Computed values

clinohedrite (CaZnSiO4·H2O) by PBEsol => volume 11 Å³/atom; vs experimental value: volume 10.78 Å³/atom (diffraction)
orthorhombic CsDyZnTe3 (#63) by HSE06 (remark: 4f levels left out) => calculated least direct gap 2.13 eV, calculated band gap with spin-orbit coupling 1.90 eV; vs experimental value: band gap 2.12 eV (orthorhombic, approximate), band gap 2.12 eV (approximate value)
orthorhombic CsGdMgS3 (#63) by an estimate of Ce³⁺'s light (PBEsol ΔSCF and a learned potential's force constants) => estimated Stokes shift of Ce³⁺ 0.16 eV, estimated width of each of Ce³⁺'s two emission bands at 300 K 158 meV
triclinic Bi7Ta3O18 (#1) by G0W0@r2SCAN (with r2SCAN's spin-orbit coupling added) => calculated least direct gap by G0W0 with spin-orbit coupling 3.81 eV, calculated excess of the least direct gap over the band gap by G0W0 with spin-orbit coupling 0.15 eV
monoclinic CsDy5S8 (#12) by r2SCAN+rVV10 (remark: 4f moments left out) => net magnetic moment 0.0 μB/atom
rhombohedral AuTi5N4 (#166) by r2SCAN, with faces that a learned potential relaxed and DFT didn't => formation energy of a 5 nm particle, from slabs that a learned potential relaxed and DFT didn't -1.461 eV per atom
rhombohedral germanium telluride by HSE06 => calculated least direct gap 0.97 eV
ScWN3 (R3c) by HSE06 => calculated least direct gap 2.51 eV, calculated band gap with spin-orbit coupling 2.34 eV
Tl4Nb4O13 (F-43m), (311) surface by r2SCAN+rVV10 => surface energy 0.9 J/m2
monoclinic Ca2Zr3O8 (#12) by r2SCAN => static dielectric constant 16
cubic CaMo2O4 (#227), (211)-oriented surface by r2SCAN+U (remark: may be polar) => surface energy 1.6 J/m2
YPd2Si2 (I4/mmm), (101) surface by r2SCAN+rVV10 => work function 3.5 eV
tetragonal Mg16Co15PbGe16 (#121) by r2SCAN => volume 16 Å³/atom
rhombohedral scandium aluminate (ScAlO3) (#148) by HSE06 => calculated band gap 6.4 eV
alpha-lithium iron phosphate, (101)-oriented surface by HSE06, as a correction to r2SCAN+rVV10 => ionisation energy by HSE06 4.60 eV, electron affinity by HSE06 at the most stable face 0.48 eV
orthorhombic Ac3CoO6 (#36) by r2SCAN+U (remark: the magnetic order is undecided) => largest atomic moment 2.79 μB, magnetisation 0.27 T, lead of parallel spins over the best other order 0.0 meV per magnetic atom